{"formula": "ordered GaSe0.5S0.5", "sg": "#156", "case": "(0001) biaxial strain, ε = -4.5%", "xc": "optB88-vdW", "remark": "doubtful", "CBM effective mass [m₀]": 0.48}
{"formula": "BaTaSbO6", "sg": "#216", "xc": "DFT-PBEsol", "CBM effective mass [m₀]": 0.36}
{"formula": "Nb2NiCo3", "sg": "#194", "xc": "PET-OMat-S (machine-learned potential)", "lowest zone-centre optic mode frequency (negative when imaginary) [cm⁻¹]": -43.67}
{"formula": "KLaZr2O6", "sg": "Pmm2", "xc": "DFT-PBEsol", "unit-cell parameter a [Å]": 4.084, "cell parameter along the b axis [Å]": 8.282, "length of lattice vector c [Å]": 4.122, "mass per unit volume [g/cm³]": 5.436, "average nearest-neighbor distance [Å]": 2.174, "shortest K nearest-neighbour distance [Å]": 2.854}
{"formula": "ZrGe3O8", "sg": "#21", "case": "+1% biaxial strain in (001), no Poisson relaxation", "xc": "HSE06@PBE", "calculated direct band gap [eV]": 3.758}
{"formula": "NaCuNb2O6", "sg": "#146", "xc": "SevenNet-l3i5 (machine-learned potential)", "remark": "without LO-TO splitting", "top zone-centre optical mode [cm⁻¹]": 827}
{"formula": "Sr2ZrSnO6", "sg": "#99", "xc": "DFT-PBE", "mass per unit volume [g/cm³]": 5.627, "average nearest-neighbor distance [Å]": 2.221, "unit-cell parameter a [Å]": 4.151, "length of lattice vector c [Å]": 8.239, "mean Sn-site bond distance (CN = 6) [Å]": 2.063}
{"formula": "Ge2Bi2Te5", "sg": "#160", "case": "(0001) biaxial strain, ε = +1.5%", "xc": "rev-vdW-DF2", "unit-cell parameter a [Å]": 4.347, "length of lattice vector c [Å]": 53.41, "mass per unit volume [g/cm³]": 6.846, "average nearest-neighbor distance [Å]": 2.997, "shortest Ge nearest-neighbour distance [Å]": 2.858, "distance from Ge to its farthest first-shell neighbor [Å]": 2.866, "experimental value": "unstrained Ge2Bi2Te5 (trigonal, P-3m1): density = 7.17 g/cm³ (293 K, from X-ray cell)"}
{"formula": "HfSnS4", "sg": "#119", "xc": "DFT-PBE", "V/N [Å³ per atom]": 26.0}
{"formula": "ordered PbS0.5Se0.5", "case": "2D sheet", "xc": "DFT (LDA)", "average nearest-neighbor distance [Å]": 2.702, "thickness t measured between outermost atomic centres [Å]": 2.838, "unit-cell parameter a [Å]": 4.196, "cell parameter along the b axis [Å]": 8.387, "mean Pb-site bond distance (CN = 3) [Å]": 2.849}
{"formula": "tetragonal WO3", "sg": "#129", "xc": "DFT-PBEsol", "V/N [Å³ per atom]": 13.9, "experimental value": "volume = 13.83 Å³/atom (diffraction)"}
{"formula": "GaAl2N3", "sg": "#21", "case": "P = 2.5 GPa", "xc": "DFT-r2SCAN", "V/N [Å³ per atom]": 10.6}
{"formula": "ordered Sn0.25Si0.25Ge0.5", "sg": "#156", "case": "+1.5% biaxial strain in (0001), no Poisson relaxation", "xc": "PET-OMat-S (machine-learned potential)", "energy relative to the unstrained structure [meV atom⁻¹]": 4.885, "mean biaxial stress (tension positive) [GPa]": 1.940}
{"formula": "SnO2", "case": "2D sheet", "xc": "DFT-PBEsol", "electron affinity χ [eV]": 5.66}
{"formula": "Ca3Zn2O5", "sg": "#166", "xc": "rigid-ion Morse (force field)", "lowest zone-centre optic mode frequency (negative when imaginary) [cm⁻¹]": 70.21}
{"formula": "B2 NiAl", "sg": "#221", "case": "+2% strain along the [111] axis, no transverse cell relaxation", "xc": "EAM (force field)", "lowest zone-centre optic mode frequency (negative when imaginary) [cm⁻¹]": 245.3}
{"formula": "Heusler MnCo2Si", "sg": "#225", "case": "fixed MnCo2Ge cell", "xc": "PW91", "net spin moment [μB/atom]": 1.25, "experimental value": "unstrained MnCo2Si (Fm-3m): saturation moment per atom = 1.27 μB (ground state)"}
{"formula": "Ti2TaWAl8", "sg": "#44", "case": "+0.75% strain applied along the [100] axis", "xc": "PET-OMat-S (machine-learned potential)", "V/N [Å³ per atom]": 15.8}
{"formula": "NiFe", "sg": "Fmmm", "case": "+1% uniaxial strain along [100]", "xc": "SevenNet-0 (machine-learned potential)", "V/N [Å³ per atom]": 11.3, "experimental value": "unstrained NiFe (P4/mmm): volume = 11.49 Å³/atom (diffraction)"}
{"formula": "Ni7Au", "sg": "P4/mmm", "xc": "DFT-PBE", "unit-cell parameter a [Å]": 5.158, "length of lattice vector c [Å]": 3.551, "mass per unit volume [g/cm³]": 10.68, "average nearest-neighbor distance [Å]": 2.494, "shortest Ni nearest-neighbour distance [Å]": 2.450, "distance from Ni to its farthest first-shell neighbor [Å]": 2.708}
{"formula": "MnFePtNi9", "sg": "P4mm", "xc": "DFT-PBEsol", "unit-cell parameter a [Å]": 3.535, "length of lattice vector c [Å]": 10.61, "mass per unit volume [g/cm³]": 10.45, "average nearest-neighbor distance [Å]": 2.471, "shortest Fe nearest-neighbour distance [Å]": 2.453, "distance from Fe to its farthest first-shell neighbor [Å]": 2.500}
{"formula": "Ge6C5", "sg": "#12", "xc": "vdW-DF-cx", "DOS near E_F (about ±0.4 eV) [states/eV per atom]": 0.256}
{"formula": "ordered Hf0.5Zr0.5C", "sg": "#166", "case": "(0001) biaxial strain, ε = -1%", "xc": "DFT-PBEsol", "perpendicular strain ε_⊥ along the (0001) normal [%]": 0.582}
{"formula": "AgSbCl4", "sg": "C2/m", "case": "+2% biaxial strain in the (100) plane", "xc": "vdW-DF-cx", "energy relative to the unstrained structure [meV atom⁻¹]": 2.311, "mean biaxial stress (tension positive) [GPa]": 0.677}